Calculated properties

[DFT (PBEsol)] CuSn₄ (Ccce), biaxially strained by -1.5% in the (010) plane (remark: doubtful): mean density of states in a window of roughly ±0.2 eV centred on E_F = 0.417 states/eV per atom, total energy per atom referenced to zero strain = 5.057 meV/atom
[r²SCAN+rVV10] CdCO₃ (R-3c), at the lattice parameters of MgCO₃: electron effective mass = 0.68 m_0
[DFT (PBEsol)] rutile NiF2 (P42/mnm), +3% biaxial strain in the (001) plane (remark: doubtful): cell volume per atom = 11 Å³ per atom [observed: unstrained NiF2 (P42/mnm): volume = 11.11 Å³/atom (diffraction)]
[revTPSS] pyrophanite (MnTiO₃) (R-3) (remark: doubtful): hole effective mass m_h* harmonically averaged over directions = 3.134 m_0
[PBE+D3(BJ)] MoReS4 (Pm), -1% uniaxial strain along [100]: cell volume per atom = 17 Å³ per atom
[PBE0@PBE] WTe₂, atomically thin sheet: electron affinity χ = 3.1 eV
[DFT-LDA] YSi₂VO₈ (I-4m2): enthalpy of formation = -2.9 eV per atom
[HSE06@PBE] Sn₂PtS₂Se₄, atomically thin sheet, in-plane ε_xx = ε_yy = +0.8%: electron affinity χ = 4.5 eV
[DFT (PBEsol)] ordered Hf₀.₇₅Ti₀.₂₅O₂ (I-42m), under an applied pressure of 8 GPa: calculated minimum direct band gap = 3.588 eV
[PBE0@PBE] ordered GaSe₀.₂₅S₀.₇₅ (P3m1), biaxially strained by -2.4% in the (0001) plane: calculated minimum direct band gap = 3.597 eV
[HSEsol] GeS, atomically thin sheet, in-plane ε_xx = ε_yy = +1%: electron affinity χ = 3.2 eV
[hybrid DFT (HSE06)] Ba₃ZrPb₂O₉ (P-3m1): calculated minimum direct band gap = 2.315 eV
[MACE-MPA-0 (machine-learned potential)] Zr₂TiSe₆ (P-3m1): elastic stiffness c44 = 18.44 GPa
[DFT (r2SCAN)] In₂O₃ (Pbcn), biaxially strained by +1% in the (001) plane: electron effective mass = 0.17 m_0 [observed: unstrained In2O3 (cubic, Ia-3): electron mass = 0.3 m_e]
[DFT (PBEsol)] KFeCl4 (P21/c), spins ferromagnetic: maximum site-projected spin moment = 3.725 μB
[RPBE] L10 FeNi (P4/mmm), biaxially strained by +2% in the (001) plane: total magnetic moment per atom = 1.6 μB/atom [observed: unstrained FeNi (alloy, Fm-3m): saturation moment per atom = 1.64 μB (magnetic induction)]
[DFT (PBEsol)] Ca3SiSe (Imma), -3% biaxial strain in the (001) plane, other dimensions held: hole effective mass m_h* harmonically averaged over directions = 0.559 m_0, total energy per atom referenced to zero strain = 12.89 meV/atom, average of the two in-plane principal stresses (tension taken as positive) = -2.458 GPa
[PW91] GeSi₄C (Imm2) (remark: doubtful: it includes the strain energy of another functional's geometry): enthalpy of formation = 0.3 eV per atom
[DFT (r2SCAN)] Au₂Ge (Fd-3m): cell volume per atom = 20 Å³ per atom
[SevenNet-l3i5 (machine-learned potential)] PdCo3GeSi3 (Pm): enthalpy of formation = -0.5 eV per atom
[DFT-LDA] GaAl4As5 (R3m), -1.2% uniaxial strain along [0001]: calculated minimum direct band gap = 1.232 eV
[DFT-LDA] NaO (P-62m), biaxially strained by -2.4% in the (11-20) plane: total energy per atom referenced to zero strain = 5.969 meV/atom, average of the two in-plane principal stresses (tension taken as positive) = -3.629 GPa
[DFT-LDA] CuAl₂ (P-3m1), at the lattice parameters of NiAl₂: calculated band gap = 0.0 eV [observed: unstrained CuAl2 (CuAl2 type, I4/mcm): band gap = 0 eV (a metal, no gap)]
[hybrid DFT (HSE06)] Mg₄TiSiO₈ (P3m1): calculated band gap = 6.3 eV
[DFT (PBEsol)] B8 MgTe, biaxially strained by -1% in the (10-10) plane (remark: without LO-TO splitting): highest Γ-point phonon frequency = 312 cm⁻¹
[RPBE] wurtzite BeTe, biaxially strained by -1.5% in the (0001) plane: total energy per atom referenced to zero strain = 4.967 meV/atom, average of the two in-plane principal stresses (tension taken as positive) = -2.128 GPa
[DFT (PBEsol)] ordered MgS₀.₆Se₀.₄ (R3m): electron effective mass = 0.23 m_0
[DFT-LDA] Nb₂W₂Mo (I4/mmm), (001) in-plane biaxial strain of +4.5%, no out-of-plane cell relaxation: mean density of states in a window of roughly ±0.2 eV centred on E_F = 0.598 states/eV per atom, total energy per atom referenced to zero strain = 112.9 meV/atom, average of the two in-plane principal stresses (tension taken as positive) = 23.00 GPa
[PBE+U] CuCdCrF6 (P-31c): maximum site-projected spin moment = 3.000 μB
[MACE-MPA-0+D3(BJ) (machine-learned potential)] ordered Na₀.₅Li₀.₅S (P-6m2): cell volume per atom = 18 Å³ per atom
[DFT (PBE)] Hf3NbN4 (R-3m), -3% biaxial strain in the (0001) plane: average of the two in-plane principal stresses (tension taken as positive) = -14.41 GPa
[DFT-LDA] NiNb₂S₅ (Cmcm), biaxially strained by -1.5% in the (010) plane: mean density of states in a window of roughly ±0.4 eV centred on E_F = 0.295 states/eV per atom